1. post-aragonite SrCO3 (Pmmn): r2SCAN V/N 12 Å³/atom [observed: SrCO3 (Pnma): volume = 12.95 Å³/atom (diffraction)]
2. HoLuO₃ (Pnma, orthorhombic): r2SCAN calculated density 9.67 g/cm³, E_hull (compound itself excluded from the hull) 82 meV atom⁻¹
3. BaAu₂Se₂ (I4₁/amd, tetragonal): r2SCAN magnetization M 0.0 μB per atom
4. NaLi₂Sb (Fm-3m, cubic), carriers: electrons: a model fitted to full electron-phonon transport (PBEsol, on bands fitted to HSE06's) n-type PF_max (averaged over directions, model fitted to full electron-phonon matrix elements) 12 μW/(cm K²)
5. LiCu₃Te₂ (R-3m, rhombohedral): HSE06 calculated minimum direct energy gap 1.47 eV
6. BeICl (C2/c, monoclinic): rev-vdW-DF2 magnetization M 0.0 μB per atom
7. BaLaAu₂Sb₂ (P-3m1, trigonal): PBEsol magnetization M 0.0 μB per atom
8. PbYBiSe₄ (P2/m, monoclinic): r2SCAN+rVV10 lowest optical phonon frequency -20 cm-1, max. Gamma-point phonon frequency (incl. LO/TO splitting) 204 cm-1